Simulation summary

Within PBE, orthorhombic NiPdLa$_{2}$Si$_{4}$ [Amm2, #38] is found to have a density of states N(E) averaged over approximately E$_{F}$ ± 0.2 eV of 0.419 states/eV per atom. InGa3Sb4 [P-4m2] was studied in PBE0, where its calculated E$_{gap}$ equals 1.39 eV. When Ga0.75In0.25Sb (alloy, F-43m) is measured, the band gap is 0.5 eV (polycrystal, 300 K, electrical and optical). rhombohedral ErNaS$_{2}$ [R$\bar{3}$m, #166] was studied in LDA, where its cell volume per atom equals 20.8 A^3/atom. Measurements on it find a volume of 22.37 Å³/atom (diffraction). Within PBE, orthorhombic GeO$_{2}$ [Pccn, #56] ((001) biaxial strain, ε = +4.5%) is found to have a cell volume per atom of 17.2 A^3/atom. Experimentally, unstrained GeO2 (P42/mnm) has a volume of 9.20 Å³/atom (diffraction). hexagonal ZnS [P6$_{3}$mc, #186] was studied in r²SCAN, where its lattice constant a equals 3.810 Å, its length of lattice vector c equals 49.77 Å, its calculated density equals 4.138 g cm⁻³, its mean nearest-neighbour distance equals 2.333 Å, its shortest Zn–X distance (X in the first shell) equals 2.332 Å and its largest Zn–ligand distance in the first coordination shell equals 2.338 Å. In the lab, it shows a = 3.82, c = 50.08 Å (16-layer polytype, diffraction). In the lab, ZnS (α, hexagonal, P63mc) shows a density of 3.98 g/cm³. zinc-blende CdS [F-43m] was studied in PBEsol, where its calculated minimum direct band gap equals 0.903 eV. In experiments on CdS (F-43m), the band gap is 2.42 eV (sphalerite, 298 K). Within SevenNet-l3i5 (machine-learned potential), LaYSc2O6 [Pm] is found to have a formation energy per atom of -3.41 eV atom⁻¹. WSi3O8 [C2] was studied in PBE, where its conduction-band effective mass equals 3.13 m_0. wurtzite AlN ((0001) biaxial strain, ε = +2%) was studied in WC, where its calculated minimum direct band gap equals 3.557 eV. When unstrained AlN (wurtzite, P63mc) is measured, the band gap is 6.2 eV (298 K). trigonal Bi$_{2}$SnSb$_{2}$Te$_{7}$ [P3m1, #156] was studied in optB88-vdW, where its calculated E$_{gap}$ equals 0.19 eV. Within PBE, quartz-type GaAsO$_{4}$ ((11$\bar{2}$0)-plane biaxial strain: +3%, cell clamped out of plane) is found to have a conduction-band effective mass of 0.46 m_0. Within PBE, body-centered cubic Mo is found to have a DOS at E$_{F}$ of 0.603 states/eV per atom, a Fermi-surface average of v$_{F}$ of 7.964 10⁵ m/s, a Voigt–Reuss–Hill shear modulus of 120.5 GPa, a Hill-averaged Young's modulus of 313.1 GPa, an elastic stiffness coefficient c$_{11}$ of 464.0 GPa and an elastic stiffness coefficient c$_{12}$ of 157.5 GPa. Experiment gives Mo (Im-3m) a shear modulus of 120 GPa (polycrystal, arc-cast), a Young's modulus of 320 GPa (bcc), a C11 of 460 GPa (bcc, single crystal, 298 K) and a C12 of 176 GPa (bcc, single crystal, 298 K).